First-principles data

We ran DFT-PBEsol on Zr2C (space group P-31m) and found that its volume is 16.5 Å^3/atom.
We ran DFT-PBEsol on RbCsF$_2$ (space group P4/mmm, No. 123) and found that its volume is 21.2 Å^3/atom.
When RbCN (space group Pmmn) is calculated with vdW-DF-cx, the volume is 25.8 Å^3/atom.
When GaCoFeV (space group F$\bar{4}$3m, No. 216) ((001) plane strained biaxially by -1.6%) is calculated with DFT-PBEsol, the volume is 11.3 Å^3/atom.
We ran PET-MAD-S 1.6 (machine-learned potential) on PbSrP (space group P4/nmm, No. 129) (1.5 GPa) and found that its volume is 29.2 Å^3/atom.
We ran DFT (r2SCAN) on Zn$_3$Cd$_3$SeTe$_5$ (space group P3m1, No. 156) (1 GPa) and found that its volume is 30.2 Å^3/atom.
When Ra$_2$Rb$_2$S$_2$O (space group Cm, No. 8) is calculated with r2SCANh, the volume is 38.4 Å^3/atom.
When RuCu8 (space group I4/mmm) is calculated with DFT (r2SCAN), the volume is 11.8 Å^3/atom.
When Sc$_2$N (space group I4$_1$/amd, No. 141) is calculated with PET-OMat-S (machine-learned potential), the volume is 16.1 Å^3/atom.
We ran BEEF-vdW on Al$_7$Ag (space group P4/mmm, No. 123) and found that its volume is 16.6 Å^3/atom.
We ran DFT (r2SCAN) on Al$_4$CdAs$_4$Se (space group R3m, No. 160) and found that its volume is 23.8 Å^3/atom.
We ran hybrid DFT (HSE06) on WV$_4$Ti (space group F$\bar{4}$3m, No. 216) ((001) plane strained biaxially by +1%) and found that its volume is 14.1 Å^3/atom.
We ran DFT (LDA) on InCuNi$_2$ (space group P4/mmm, No. 123) and found that its volume is 12.3 Å^3/atom.
We ran MACE-MPA-0 (machine-learned potential) on BiSrBS$_4$ (space group C2/m, No. 12) ((100) plane strained biaxially by +2.4%) and found that its volume is 24.8 Å^3/atom.
We ran HISS on MgLa2TlN (space group P4/mmm) and found that its volume is 23.9 Å^3/atom.
When Zn$_2$Au$_2$Ba$_3$As$_4$ (space group P$\bar{3}$m1, No. 164) (+1.5% [1$\bar{1}$00] uniaxial strain) is calculated with BEEF-vdW, the volume is 27.6 Å^3/atom.
When K3In2I5 (space group I4/mmm) is calculated with PET-OMat-S (machine-learned potential), the volume is 45.2 Å^3/atom.
We ran DFT (r2SCAN) on V$_3$Ti$_3$C$_4$Si$_2$ (space group P3m1, No. 156) and found that its volume is 11.2 Å^3/atom.
We ran DFT (LDA) on MgRbAsBr$_6$ (space group P312, No. 149) and found that its volume is 33.0 Å^3/atom.
When Mg3Cu3Ge (space group R-3m) is calculated with hybrid DFT (HSE06), the volume is 16.9 Å^3/atom.
We ran N12 on GaInZnSe$_4$ (space group I$\bar{4}$, No. 82) and found that its volume is 25.4 Å^3/atom.
We ran r2SCAN+D3(BJ) on Hf3GeO8 (space group Pmmm) and found that its volume is 11.8 Å^3/atom.
We ran r2SCAN+SOC on Sc2WMo (space group P4mm) and found that its volume is 19.6 Å^3/atom.
When PdTe (space group R3m, No. 160) is calculated with HSEsol, the volume is 21.7 Å^3/atom. Experiment gives PdTe (P63/mmc) a volume of 21.17 Å³/atom (diffraction).